Q: What does r2SCANh give for BaLa₂ZnO₅ [I4/mcm, #140]?
A: The calculated band gap Eg is 4.45 eV.
Measurements on it find an optical gap of 4.7 eV (roughly, from a Tauc plot for an indirect gap, at an unstated temperature, by diffuse reflectance, on a powder).

Task: estimate the DFT (r2SCAN) result for hashemite (barium chromate).
Answer: calculated band gap Eg 3.24 eV
In the lab, BaCrO4 (Pnma) shows a band gap of 2.63 eV (powder, UV-visible diffuse reflectance).

Q: What does LAK give for CdCl2-type cobalt(II) chloride?
A: The calculated band gap Eg is 1.80 eV.
Measurements on it find an optical gap of 3.35 eV (single crystal, charge-transfer absorption edge).

Task: estimate the hybrid DFT (HSE06) result for Pb₂Nb₂O₃(SeO₃)₄ [C2/c, #15] (single point on the r2SCAN geometry).
Answer: calculated band gap Eg 3.86 eV
Experimentally, Pb2Nb2O3(SeO3)4 (monoclinic) has a band gap of 3.15 eV.

Q: What does HSE06+D3 give for jeppeite (potassium hexatitanate) [C2/m, #12]?
A: The calculated band gap Eg is 4.62 eV.
As measured, K2Ti6O13 (C2/m) has a band gap of 3.5 eV (powder).

Q: What does an optimally tuned hybrid with spin-orbit coupling give for Sr₃Cu₂Sc₂O₅S₂ [I4/mmm, #139] (single point on the r2SCAN geometry)?
A: The calculated band gap Eg is 3.62 eV.
When Sr3Cu2Sc2O5S2 (I4/mmm) is measured, the band gap is 3.14 eV (undoped).

Task: estimate the HISS result for Na₂ZnGe₂Se₆ [I4/mcm, #140] (geometry: r2SCAN-rVV10).
Answer: calculated band gap Eg 2.57 eV
When Na2ZnGe2Se6 (tetragonal) is measured, the band gap is 2.36 eV.

Task: estimate the DFT (r2SCAN) result for B6O [R-3m].
Answer: calculated band gap Eg 2.13 eV

Q: What does HSEsol give for K₂EuSiSe₅ [P2₁/c, #14]?
A: The calculated band gap Eg is 2.11 eV.
In the lab, it shows a band gap of 2.0 eV (monoclinic).

Q: What does HISS give for Pb₄V₂O₄(Se₂O₅)(SeO₃)₄ [Fdd2, #43] (single point on the r2SCAN geometry)?
A: The calculated band gap Eg is 4.10 eV.

Task: estimate the hybrid DFT (HSE06) result for α-cesium antimony chloride [P321, #150].
Answer: calculated band gap Eg 3.05 eV
Experiment gives Cs3Sb2Cl9 (P321) an optical gap of 2.86 eV (single crystal, 295 K, UV-vis absorption edge).

Q: What does r2SCAN+rVV10 give for palladium iodate [Pbca, #61]?
A: The calculated band gap Eg is 1.37 eV.

Task: estimate the HSE06, corrected for spin-orbit coupling result for lanthanum oxytelluride [I4/mmm, #139].
Answer: calculated band gap Eg 2.58 eV

Q: What does DFT-PBEsol give for BiMg2VO6 [Pnma]?
A: The calculated band gap Eg is 3.26 eV.

Q: What does r2SCANh give for Li₂WO₃(TeO₃) [P2₁/c, #14] (single point on the r2SCAN geometry)?
A: The calculated band gap Eg is 4.77 eV.

Q: What does OFR2 give for AlV4S8 [F-43m]?
A: The calculated band gap Eg is 0.00 eV.

Q: What does r2SCAN0 give for β-selenium tetrachloride?
A: The calculated band gap Eg is 4.89 eV.

Task: estimate the r2SCAN+D3 result for beta-cadmium diphosphide.
Answer: calculated band gap Eg 1.65 eV
Measurements on it find a band gap of 2.06 eV (single crystal, 300 K).

Q: What does DFT-PBE give for barium manganese arsenide [I4/mmm, #139]?
A: The calculated band gap Eg is 0.11 eV.
When BaMn2As2 (I4/mmm) is measured, the band gap is 0.86 eV (single crystal, infrared transmission).

Task: estimate the hybrid DFT (HSE06) result for CsYTe3O8 [R-3] (on the r2SCAN structure).
Answer: calculated band gap Eg 4.65 eV

Q: What does r2SCAN+D3 give for BaTm₂ZnO₅ [Pnma, #62] (remark: 4f levels left out)?
A: The calculated band gap Eg is 3.69 eV.

Q: What does r2SCAN0 give for CsBa₂SnS₄Cl [P2₁/c, #14] (geometry: r2SCAN-rVV10)?
A: The calculated band gap Eg is 4.77 eV.
In experiments on CsBa2SnS4Cl (α, monoclinic), the band gap is 2.6 eV.

Task: estimate the DFT-PBEsol result for Ca2ZnSi2O7 [P-421m].
Answer: calculated band gap Eg 4.07 eV

Q: What does an optimally tuned hybrid give for pseudobrookite magnesium dititanate (single point on the r2SCAN geometry)?
A: The calculated band gap Eg is 5.01 eV.
Experiment gives it a band gap of 3.6 eV (298 K).

Q: What does HSE06+D3 give for antifluorite potassium selenide?
A: The calculated band gap Eg is 3.18 eV.

Task: estimate the DD-r2SCANH result for LBO (LiB3O5) [Pna21] (on the r2SCAN structure).
Answer: calculated band gap Eg 10.78 eV
Measurements on it find a band gap of 7.78 eV (298 K, direct).

Task: estimate the PBE0 result for cesium tetrachlorocuprate [Pnma, #62].
Answer: calculated band gap Eg 3.47 eV

Task: estimate the DFT (r2SCAN) result for gallium antimonide.
Answer: calculated band gap Eg 0.39 eV
In experiments on it, the band gap is 0.7 eV (ZnS type, 298 K).

Task: estimate the DD-RSH-CAM with spin-orbit coupling result for Pb₄(BO₃)₂(SO₄) [P2₁/c, #14] (single point on the r2SCAN geometry).
Answer: calculated band gap Eg 5.04 eV
When Pb4(BO3)2(SO4) (P21/c) is measured, the band gap is 4.03 eV (monoclinic).

Q: What does QSGW give for BiTaO4 [Pnna] (on the r2SCAN structure)?
A: The calculated band gap Eg is 5.82 eV.
Experimentally, BiTaO4 (phase not stated) has a band gap of 2.6 eV.

Q: What does revTPSS give for strontium tetraborate [Pmn2₁, #31]?
A: The calculated band gap Eg is 7.44 eV.
In the lab, it shows an optical gap of 10.33 eV (orthorhombic Pmn21, optical absorption edge).

Task: estimate the B3LYP result for orthorhombic zinc monoantimonide (single point on the r2SCAN geometry).
Answer: calculated band gap Eg 0.91 eV
When ZnSb (Pbca) is measured, the band gap is 0.56 eV.